Computed values

crystal & space group & case & experiment & theory & remark & result \\
\hline
PtS2 & P-3m1 & - & - & PET-MAD-S 1.6+D3(BJ) (machine-learned potential) & doubtful: it relaxed to a cell whose proportions differ from the given one's by over 8% & lowest optical phonon at the zone centre (negative if imaginary) 304.3 cm⁻¹ \\
ordered Hf$_{0.25}$Zr$_{0.75}$N & R$\bar{3}$m & - & - & PET-MAD-S 1.6 (machine-learned potential) & - & lowest optical phonon at the zone centre (negative if imaginary) 100.2 cm⁻¹ \\
delta-WN & P-6m2 & - & formation enthalpy = -24.5 kJ/mol, or -0.127 eV/atom (δ, WC-type, 298 K) & DFT-LDA & - & formation energy -0.53 eV per atom \\
La$_{2}$ScAl$_{3}$S$_{9}$ & Cmmm & pressurized to 6 GPa & - & GGA-PBE & - & density of states within about 0.4 eV of the Fermi level 0.079 states/eV per atom \\
ordered MgSn$_{0.5}$Ge$_{0.5}$N$_{2}$ & Pc & (001)-plane biaxial strain: +2%, cell clamped out of plane & - & GGA-PBEsol & - & mean distance to the nearest neighbour 1.963 Å; shortest distance from N to its first shell of neighbours 1.886 Å; longest distance from N to its first shell of neighbours 2.149 Å \\
AuTlAsCl & P3m1 & pressurized to 2 GPa & - & optB88-vdW & - & calculated band gap 0.00 eV \\
ordered LaTa$_{0.5}$Nb$_{0.5}$O$_{4}$ & P2 & [001] axis strained uniaxially by -0.5% & - & GGA-PBEsol & - & volume 13.5 Å³ per atom \\
CaSc2NbO6 & R32 & - & - & GGA-PBE & - & volume 12.7 Å³ per atom \\
TlGaTi$_{2}$S$_{6}$ & Pmm2 & - & - & PET-OMat-S (machine-learned potential) & doubtful: it relaxed to a cell whose proportions differ from the given one's by over 8% & formation energy -0.79 eV per atom \\
InBiCr$_{2}$O$_{6}$ & R3 & - & - & r²SCAN & - & magnetic moment 0.60 μB per atom \\
In3AlN3Sb & Pmm2 & - & - & GGA-PBEsol & - & density 6.232 g/cm³; mean distance to the nearest neighbour 2.138 Å; lattice constant a 3.648 Å; lattice constant b 7.268 Å; lattice constant c 5.378 Å; mean distance from the N site to its 4 nearest neighbours 2.169 Å \\
CoAs & Pnma & (001)-plane biaxial strain: +3%, cell clamped out of plane & - & PW91 & - & magnetic moment 0.13 μB per atom \\
In$_{2}$CTe & R3m & - & - & GGA-PBE & - & volume 25.4 Å³ per atom \\
FeCoPtNi & Pmmm & biaxially strained by -1.6% in the (001) plane & unstrained FeCoPtNi (alloy, Fm-3m): saturation moment per atom = 1.452 μB (50 K, isothermal magnetization) & PW91 & - & magnetic moment 1.38 μB per atom \\
WMo7N8 & P-6m2 & - & - & PET-OMat-S (machine-learned potential) & - & volume 10.1 Å³ per atom \\
NbMoSn$_{2}$S$_{8}$ & Pmm2 & - & - & PBE+D3(BJ) & - & density of states within about 0.4 eV of the Fermi level 0.418 states/eV per atom \\